ordered Zr1.5Ti0.5Ta3Si4 in P1 by DFT (r2SCAN) -> density of states within about 0.4 eV of the Fermi energy 0.347 states/eV per atom
Zr3GeO8 in I-42m, at 4.5 GPa by DFT (LDA) -> theoretical VBM–CBM gap 4.05 eV
CuAl2-type Mo2B by DFT (r2SCAN) -> heat of formation -0.33 eV/atom; vs observed: formation enthalpy -25.5 kcal/mol (298 K)
CuSeO3 in P21/m by DFT (PBEsol) -> atomic volume 11.2 A^3/atom; vs observed: CuSeO3 (P-1): volume 13.20 Å³/atom (diffraction)